HLE16 predicts that Cu₂ZnTiS₂Se₂ (space group P1) (remark: doubtful) has a hole mass (harmonic mean over directions) of 1.116 m_e. SevenNet-l3i5+D3(BJ) (machine-learned potential) gives CO2 (space group P42/mnm) (at 2 GPa) a volume of 12.5 Å³/atom. Measurements on CO2 (Pa-3) at ambient pressure find a volume of 14.82 Å³/atom (150 K, diffraction). PBEsol gives CuAuBiSn2 (space group P3m1) (remark: without LO-TO splitting) a top optical phonon of 182 cm-1. r2SCAN gives Fe₂Co₃Pt₂Ni (space group I-4m2) a volume of 12.3 Å³/atom. PBEsol+D3(BJ) gives Sr₃GeH₂ (space group Cmcm) (remark: doubtful: it includes the strain energy of another functional's geometry) an energy of formation of -0.56 eV/atom. vdW-DF3-opt2 gives C₈H₁₉AlCl₂N₂ (space group P2₁) a mean electron mass of 1.08 m_e. r2SCAN predicts that Zr₂CrAg (space group P4/mmm) has a volume of 18.5 Å³/atom. HISS gives FeV₂TeO₅ (space group Cm) a net moment of 0.67 μB/atom. PBEsol predicts that Mn5B2Ga (space group I4/mcm) has a density of 7.646 g/cm³, a mean distance to the nearest neighbour of 2.144 Å, a lattice constant a of 5.571 Å, a lattice constant c of 10.25 Å and a mean distance from the Ga site to its 10 nearest neighbours of 2.445 Å. r2SCAN+rVV10 predicts that Ca2LiZn3Al4 (space group P-4m2) has a volume of 19.4 Å³/atom. PBEsol predicts that WCo₇ (space group Fm-3m) has an elastic constant C44 of 184.7 GPa, a largest spin moment on one atom of 1.812 μB, a magnetocrystalline anisotropy (positive for an easy axis) of 0.000 meV/atom, a magnetocrystalline anisotropy per volume (positive for an easy axis) of 0.000 MJ/m³, an orbital moment of the most magnetic element of 0.052 μB and a Poisson's ratio (Hill average) of 0.301. HSE06+D3 predicts that AgNCO (space group P2₁/m) (at 1.5 GPa) has a calculated band gap of 4.52 eV. HSE06 predicts that Ag3PS4 (space group P-43m) has a calculated smallest direct gap of 1.935 eV. In experiments on Ag3PS4 (Pmn21), the band gap is 2.43 eV (powder, diffuse reflectance). rSCAN gives TiS₂ (titanium disulphide) (space group Pa-3) a density of states within about 0.4 eV of the Fermi level of 0.502 states/eV per atom. r2SCAN gives Ba2Ca4TiO8 (space group I4/mmm) (on the lattice of Ba2Sr4TiO8) a median energy of the optical transitions of 7.718 eV. HSE06 predicts that AsPTe₂S₄ (space group P1) has a calculated smallest direct gap of 1.484 eV. PET-OMat-S (machine-learned potential) predicts that TaVCo₃Cu (space group R3m) has a volume of 12.4 Å³/atom. PBEsol predicts that PtTl₂F₆ (space group P-3m1) (uniaxial [1-100] strain of +3%) has a volume of 16.2 Å³/atom. LDA gives ordered Hg₀.₂₅Zn₀.₇₅S (space group Amm2) (Imm2 ordering) (remark: doubtful: it includes the strain energy of another functional's geometry) an energy of formation of -0.71 eV/atom. LMBJ predicts that α-elemental boron has a calculated band gap of 1.69 eV. As measured, B (phase not stated) has a band gap of 1.55 eV (298 K). OFR2 gives Li₅PSe (space group P4/mmm) (remark: doubtful) a hole mass (harmonic mean over directions) of 0.469 m_e. BEEF-vdW predicts that KCoGaF₆ (space group P312) has a largest spin moment on one atom of 2.701 μB. optPBE-vdW gives Zr₄GaSi (space group I422) a volume of 20.1 Å³/atom. r2SCAN+rVV10 gives Se7O6F30 (space group R-3) a volume of 12.1 Å³/atom.